Compound & Symmetry & System & Method & Remark & Result & experiment \\
\hline
Nb2AsP & Imm2 & under uniaxial strain of -0.75% in the [001] direction & RPBE & doubtful & average DOS within approximately ±0.2 eV of the Fermi level 0.168 states/eV per atom & - \\
Au-Cu-Al compound Au2CuAl & I-4m2 & - & r2SCAN+rVV10 & - & average DOS within approximately ±0.2 eV of the Fermi level 0.242 states/eV per atom; average vF 9.802 10⁵ m/s & - \\
molybdenum tungsten nitride (Mo2WN3) & P-6m2 & - & PBE & - & average DOS within approximately ±0.2 eV of the Fermi level 0.552 states/eV per atom & - \\
lithium titanium oxide (LiTiO2) & R-3m & using the LiAlO2 cell parameters & r2SCAN & - & average DOS within approximately ±0.2 eV of the Fermi level 0.340 states/eV per atom; average vF 4.420 10⁵ m/s & - \\
zirconium tungsten nitride (ZrWN) & Cm & - & vdW-DF-C09 & - & average DOS within approximately ±0.2 eV of the Fermi level 0.342 states/eV per atom & - \\
L10 PtFe & P4/mmm & - & AM05 & - & average DOS within approximately ±0.2 eV of the Fermi level 0.651 states/eV per atom; average vF 5.126 10⁵ m/s; degree of spin polarisation around EF -35.74 %; largest on-site spin moment 2.828 μB & ordered moment 2.8 μB (for Fe, by neutron diffraction, on a bulk sample) \\
hcp Ag & P6_3/mmc & +2.4% biaxial strain parallel to (10-10), zero out-of-plane strain & optB88-vdW & - & average DOS within approximately ±0.2 eV of the Fermi level 0.283 states/eV per atom; average vF 13.83 10⁵ m/s; elastic strain energy 14.63 meV per atom; mean in-plane stress σ∥ (positive = tensile) 5.133 GPa & - \\
tantalum molybdenum carbide (TaMo3C4) & Pm-3m & - & rVV10 & - & average DOS within approximately ±0.2 eV of the Fermi level 0.582 states/eV per atom; isotropic shear modulus μ (Hill approximation) 164.6 GPa; VRH-averaged elastic modulus E 420.2 GPa; single-crystal elastic constant C11 629.5 GPa; single-crystal elastic constant C12 155.4 GPa; single-crystal elastic constant C44 128.5 GPa & - \\
Ti-Ta-Co-Al compound TiTaCo3Al3 & Pmm2 & at 6 GPa & revPBE & - & average DOS within approximately ±0.2 eV of the Fermi level 0.858 states/eV per atom & - \\
In2Al3N2As3 & R3m & - & optB86b-vdW & - & average DOS within approximately ±0.2 eV of the Fermi level 0.085 states/eV per atom & - \\
platinum nickel germanide (PtNiGe2) & Pmn2_1 & - & PBEsol & - & average DOS within approximately ±0.2 eV of the Fermi level 0.297 states/eV per atom & - \\
hafnium niobium phosphide (HfNbP2) & P-6m2 & under uniaxial strain of +0.75% in the [1-100] direction & PBEsol & - & average DOS within approximately ±0.2 eV of the Fermi level 0.428 states/eV per atom; elastic strain energy 0.502 meV per atom; stress along the uniaxial loading direction (positive for tension) 1.311 GPa & - \\
BaMnPAs & I4/mmm & at 0.5 GPa & PBEsol & doubtful & average DOS within approximately ±0.2 eV of the Fermi level 0.438 states/eV per atom & - \\
RbBi2 & Fd-3m & - & PBE & doubtful: the k-mesh, or the interpolation on it, may be too coarse & average DOS within approximately ±0.2 eV of the Fermi level 0.664 states/eV per atom & - \\
Mn-Fe-Ni compound MnFeNi6 & Fm-3m & (001)-plane biaxial strain: -1.5% & PBEsol & - & average DOS within approximately ±0.2 eV of the Fermi level 0.804 states/eV per atom; degree of spin polarisation around EF -29.54 %; largest on-site spin moment 3.129 μB; elastic strain energy 4.770 meV per atom; mean in-plane stress σ∥ (positive = tensile) -4.660 GPa & - \\
tantalum telluride (TaTe2) & R-3m & under uniaxial strain of -3% in the [11-20] direction & LDA & - & average DOS within approximately ±0.2 eV of the Fermi level 0.684 states/eV per atom; average vF 4.725 10⁵ m/s; elastic strain energy 7.236 meV per atom; stress along the uniaxial loading direction (positive for tension) -3.061 GPa & - \\